DFT results

In2GaAlO6 (space group Cm) / PBE+D3(BJ) / formation energy from the elements: -1.9 eV/atom
CdSnSi$_2$O$_7$ (space group C2, no. 5) / PBEsol / m$_e$*: 0.36 mₑ
Ru$_4$CSi$_3$ (space group R3, no. 146) / MACE-MPA-0 (machine-learned potential) (remark: without LO-TO splitting) / maximum zone-center phonon frequency (no LO-TO splitting): 523 cm⁻¹
Ag$_3$Pb$_3$AuSb (space group Pmm2, no. 25) / PET-OMAD-S (machine-learned potential) / volume per atom: 23 A^3/atom
Cd2ZnS3 (space group P3m1), on the lattice of Cd2ZnSe3 / Stillinger-Weber (force field) / bulk modulus: 49 GPa
MgZnSSe (space group P3m1, no. 156) / LDA / hole effective mass (harmonic mean over directions): 0.431 mₑ
Ga$_4$NAs$_3$ (space group Cmmm, no. 65) / PBE / D(E) averaged from about 0.2 eV below to about 0.2 eV above E$_F$: 0.452 states/eV per atom
SnGeSb$_4$Te$_8$ (space group R-3m, no. 166), at 1.5 GPa / rev-vdW-DF2 / relative volume variation: -3.555 %
alpha-tin / LDA / volume per atom: 33 A^3/atom [expt.: volume = 34.19 Å³/atom (diffraction)]
NbMo (space group Pm-3m) / r2SCAN / volume per atom: 17 A^3/atom
Ga$_2$AlSb$_3$ (space group I-4m2, no. 119) / PBE / volume per atom: 30 A^3/atom
Cd8S4Se3Te (space group P3m1) / MACE-MPA-0 (machine-learned potential) / formation energy from the elements: -0.6 eV/atom
CsCu$_2$Br$_3$ (space group Cmcm, no. 63), -3.6% biaxial strain in the (001) plane / PBE0+D4 / computed minimum direct band gap: 4.065 eV [expt.: unstrained CsCu2Br3 (Cmcm): optical gap = 3.89 eV (powder, photoluminescence excitation peak at room temperature)]
hexagonal close-packed palladium / BLYP (remark: without LO-TO splitting) / maximum zone-center phonon frequency (no LO-TO splitting): 187 cm⁻¹
PbS$_2$O$_5$ (space group P2$_1$/c, no. 14), on the lattice of PbSe2O5 / HSE06 / computed energy gap: 5.0 eV
LiCaGa (space group P-6m2) / PBEsol / bulk modulus: 28 GPa
BaCoO2 (space group P3121) / r2SCAN / maximum atom-resolved spin moment: 2.440 μB
ordered SnS$_{0.5}$Se$_{0.5}$ (space group Pmm2, no. 25), -1.5% uniaxial strain along [010] / LDA / computed energy gap: 0.0 eV
InAlAsBi (space group R3m, no. 160) / PBE / computed energy gap: 0.0 eV
lonsdaleite (carbon) (space group P6$_3$/mmc, no. 194), -2% biaxial strain in the (0001) plane / LDA / hole effective mass (harmonic mean over directions): 0.459 mₑ [expt.: C (diamond, Fd-3m): hole mass = 1.1 m_e (single crystal, effective mass from Hall data, natural p-type, Hall measurements)]
ordered Sn$_{0.5}$Ge$_{0.5}$ (space group F-43m, no. 216) / CHGNet 0.3.0 (machine-learned potential) (remark: without LO-TO splitting) / maximum zone-center phonon frequency (no LO-TO splitting): 143 cm⁻¹
ice VIII (water), +5.4% shear strain between [110] and [001] / PBE+D3(BJ) / mean nearest-neighbour distance: 0.990 Å / shortest H–X distance (X in the first shell): 0.988 Å / longest H bond length in the first coordination shell: 0.995 Å
CoNi$_3$Ag$_2$Sn$_2$ (space group Pm, no. 6) / PBEsol / formation energy from the elements: 0.1 eV/atom
NaHgB2C2 (space group P-3m1) / rVV10 (remark: without LO-TO splitting) / maximum zone-center phonon frequency (no LO-TO splitting): 776 cm⁻¹
titanium diselenide (space group P4$_2$/nmc, no. 137) / HSE06 / computed energy gap: 0.4 eV [expt.: TiSe2 (P-3m1): band gap = 0.07 eV]
CsTlF$_3$ (space group Fm-3m, no. 225), +1% biaxial strain in the (001) plane / LDA / computed energy gap: 1.7 eV
CdSe (space group P63mc) / PBEsol / mass per unit volume: 5.614 g/cc / mean nearest-neighbour distance: 2.639 Å / unit-cell parameter a: 4.311 Å / lattice constant c: 28.15 Å / average nearest-neighbor distance at the 4-coordinate Se site: 2.639 Å [expt.: CdSe (cadmoselite, wurtzite type, P63mc): density = 5.66 g/cm³ (X-ray density)]
SrCeO3 (space group P3m1), -4.5% biaxial strain in the (0001) plane / HSE06 / computed energy gap: 3.6 eV
Cd$_2$Hg$_2$STe$_3$ (space group Pm, no. 6) / Stillinger-Weber (force field) / volume per atom: 31 A^3/atom
rock-salt lanthanum phosphide (space group Fm-3m, no. 225) / LDA / polycrystalline longitudinal sound velocity: 5.279 km/s / polycrystalline transverse sound velocity: 3.041 km/s / θ$_D$ from the mean sound velocity: 337.7 K
Cs$_2$SnBr$_3$I$_3$ (space group Fmm2, no. 42) / LAK / computed energy gap: 1.0 eV [expt.: Cs2SnBr3I3 (cubic, Fm-3m): band gap = 1.43 eV]
TiTa$_6$ (space group R-3, no. 148), +2.25% biaxial strain in the (0001) plane / PET-OMat-S (machine-learned potential) / energy relative to the unstrained structure: 9.865 meV/atom / avg. in-plane stress (+ = tension): 4.033 GPa